According to DFT (PBEsol), a free-standing 2D crystal of BiGe2S5Sb (in-plane strain: +1.5%, biaxial) (remark: doubtful) has a valence band maximum below the vacuum level of 5.63 eV.

According to DFT (PBE), Mg2O8SiSn2 (C2/m) (lattice parameters set to Mg2Sn2GeO8 values) has a mean nearest-neighbour distance of 1.951 Å and an average distance from the Si site to its 6 nearest neighbors of 1.906 Å.

According to DFT (PBEsol), a free-standing 2D crystal of Hf4S3SeTe4 (in-plane strain: +1%, biaxial) (remark: doubtful) has an E_vac − E_F of 4.69 eV.

At the DFT (PBEsol) level, a free-standing 2D crystal of AlClO (lattice parameters set to FeOCl values) shows a conduction band minimum below the vacuum level of 2.39 eV.

According to PBE+D3(BJ), AlBNP (P-6m2) (pressurized to 4 GPa) has a volume per atom of 13.3 A^3/atom.

At the DFT (PBEsol) level, NbTi5 (Pmm2) shows a lattice constant a of 2.775 Å, a lattice parameter b of 4.555 Å, a c-axis length of 7.897 Å, a mass density of 5.527 g/cm^3 and a mean nearest-neighbour distance of 2.675 Å.

According to DFT (PBE), Y3Si6N11 (P4bm) has a lattice constant a of 9.960 Å, a c-axis length of 4.888 Å, a mass density of 4.036 g/cm^3, a mean nearest-neighbour distance of 1.822 Å, a shortest N–neighbor distance in the first coordination shell of 1.686 Å and a largest N–ligand distance in the first coordination shell of 1.766 Å.

At the DFT (PBEsol) level, Ge3Ru4Sn (R3) ((0001)-plane biaxial strain: +0.8%) shows a volume per atom of 15.0 A^3/atom.

According to optB88-vdW, AlBi2In (Amm2) has an electronic density of states near the Fermi level (within about 0.2 eV) of 0.363 states/eV per atom and a Fermi velocity averaged over the Fermi surface of 9.626 10⁵ m/s.

At the DFT (PBEsol) level, AlCu (P4/mmm) (-2.25% strain along [110], no Poisson relaxation) shows a mean nearest-neighbour distance of 2.557 Å, a shortest Al–neighbor distance in the first coordination shell of 2.557 Å and a largest Al–ligand distance in the first coordination shell of 2.761 Å.

At the LDA (VWN) level, FeCo3S8 (R-3) shows a magnetic moment of 0.16 μB/atom.

At the SCC-DFTB (tight binding) level, hexagonal diamond Si (P63/mmc) (+0.5% biaxial strain in the (10-10) plane) shows a volume per atom of 20.5 A^3/atom. As measured, unstrained Si (Fd-3m) has a volume of 20.02 Å³/atom (298 K, diffraction).